First-principles data

Si₆CSn₂Ge₃ in #5, under biaxial strain of +1.6% in the (001) plane / DFT-HSE06 / calculated minimum vertical band gap: 0.464 eV
FeZn₂Cu in #123 / DFT-r2SCAN / average volume per atom: 12.5 Å³ per atom
CaRuO₄ in #88, under biaxial strain of -0.5% in the (001) plane / DFT-HSE06 (remark: without LO-TO splitting) / highest phonon wavenumber at q = 0 (without LO–TO splitting): 877 1/cm
Cu3Au-type Ni₃Sn / PET-OMat-S (machine-learned potential) / average volume per atom: 12.9 Å³ per atom [expt.: volume 13.03 Å³/atom (diffraction)]
K₂Ga₂S₃Te in #156, at 1 gigapascals / rVV10 (remark: without LO-TO splitting) / highest phonon wavenumber at q = 0 (without LO–TO splitting): 272 1/cm
Ag₃CuCl₄ in #121 / PET-OMat-S (machine-learned potential) / lowest optical-branch frequency at the BZ center (negative for an imaginary mode): 19.05 1/cm
ZnLaAg₂ in #166 / DFT-r2SCAN / average volume per atom: 22.6 Å³ per atom
Zn₂SeTe in #59 / DFT (LDA) / calculated E_gap: 0.00 eV [expt.: ZnSe0.5Te0.5 (alloy, F-43m): band gap 2.3 eV]
K2Na2SiCN4 in Cm / DFT-HSE06 (remark: doubtful) / hole conductivity effective mass (directional harmonic mean): 3.592 m_0
V₂W in #164 / PBEsol+DMFT / largest long-lived d-shell local moment in the paramagnetic state: 0.266 Bohr magnetons / largest instantaneous d-shell moment m_inst: 1.864 Bohr magnetons / effective mass enhancement: 1.268
orthorhombic CuGeO₃, under biaxial strain of -1% in the (001) plane / r²SCAN+D3(BJ) (remark: not the ground state) / average volume per atom: 11.6 Å³ per atom [expt.: unstrained CuGeO3 (Pmma): volume 11.98 Å³/atom (diffraction)]
MgHgTe₂ in #31, at 1 gigapascals / DFT-HSE06 (remark: without LO-TO splitting) / highest phonon wavenumber at q = 0 (without LO–TO splitting): 272 1/cm